First-principles data

Compound, Space group, Case, experiment, Method, Remark, Theoretical band gap [eV]
monoclinic Zr2TiVTe8, C2/m, -, -, LDA, -, 0.00
tetragonal Nb2Mo3, P4/mmm, -, -, HSE, -, 0.00
monoclinic Ni2PtF8, C2/m, -, -, r²SCAN, not the ground state, 1.85
Al3In2GaN2As4, Cm, -, -, GGA-PBEsol, -, 0.00
3R-Lu2CCl2, -, "2D sheet, layer number N = 1", -, HSE06+D3, -, 1.78
Zr4NbPd3, -, "slab cut parallel to the (110) plane, slab thickness of about 7 Å", -, HISS+SOC, -, 0.00
monoclinic Pb5SnS6, P2/m, -, -, r²SCAN, -, 0.31
tetragonal Ti3IrRh2, P4/mmm, "(101) slab, 8.4 Å thick layer", -, HISS, -, 0.00
monoclinic In2Ga6As6BiP, Pm, -, -, r²SCAN, -, 0.00
tetragonal Pt4Ag, I4/m, "(110) slab, 13.3 Å thick layer", -, GGA-PBEsol, -, 0.00
tetragonal Co2B, I4/mmm, -, "Co2B (I4/mcm): band gap 0 eV (a metal, no gap)", optB88-vdW, -, 0.00
tetragonal NbPt3Al2, P4/mmm, "(110) slab, 8.0 Å thick layer", -, HSEsol+SOC, -, 0.00
tetragonal Zn4O3S, I-42m, -, -, GGA-PBEsol, -, 0.77
tetragonal Mg2La3Ag, P4/mmm, "(101) slab, 11.0 Å thick layer", -, SG4, -, 0.00
hexagonal Sc3RuGa2Zn3, P-62m, -, -, SG4, -, 0.00
tetragonal Ti4Nb4Zn, I4/mmm, "(100) slab, 14.0 Å thick layer", -, r²SCAN, -, 0.00
gamma′-Pt3Al, -, "(311) slab, 3.5 Å thick layer", -, HISS, -, 0.00
BaSrCu2Si2, -, "slab cut parallel to the (11-20) plane, thickness ≈ 8 Å, La substituted for the outermost Ba", -, AM05, -, 0.00
Sc6Sn2N, Fm-3m, "(111) surface, 15.4 Å film", -, GGA-PBEsol, -, 0.00
Mg4AgIn5, -, "slab cut parallel to the (110) plane, thickness ≈ 9 Å, Ga substituted for the outermost In", -, HISS, -, 0.00
α-UO3, P-3m1, -, "UO3 (P-3m1): band gap 2.26 eV (film, UV-vis spectroscopy)", HISS+SOC, -, 3.29
orthorhombic Y3Co, Pnma, "(001) slab, 6.2 Å thick layer", "bulk Y3Co (Pnma): band gap 0 eV (a metal, no gap)", HSE, -, 0.00
D019 WIr3, -, "(10-11) slab, 12.9 Å thick layer", -, GGA-PBEsol, -, 0.00
tetragonal Ba5Sr4, I4/mmm, -, -, HISS, -, 0.00
orthorhombic SnPtS2Te2, Imm2, "(010) slab, 7.8 Å thick layer", -, r²SCAN, -, 0.38
monoclinic Cs4IrS4, C2/m, -, -, r²SCAN, not the ground state, 0.28
tetragonal Bi2CuO4, I4/mmm, -, "Bi2CuO4 (JCPDS 84-1969 phase, P4/ncc): band gap 1.72 eV (powder, UV-vis diffuse reflectance)", HISS, -, 0.00
monoclinic ordered In0.5Ga0.5S, P21/m, -, -, GGA-PBEsol, -, 0.66
ZnTe, R-3m, -, ZnTe (F-43m): band gap 2.26 eV (bulk), sX-LDA, -, 1.48
tetragonal Nb6NiCu, I4/mmm, "(100) slab, 6.9 Å thick layer", -, HSE, -, 0.00
monoclinic HfZrS2Se2, Pm, "2D sheet, layer number N = 1", -, HSE06+D3(BJ), -, 1.49
orthorhombic MgCd2SSe2, Imm2, -, -, HSE12, -, 2.52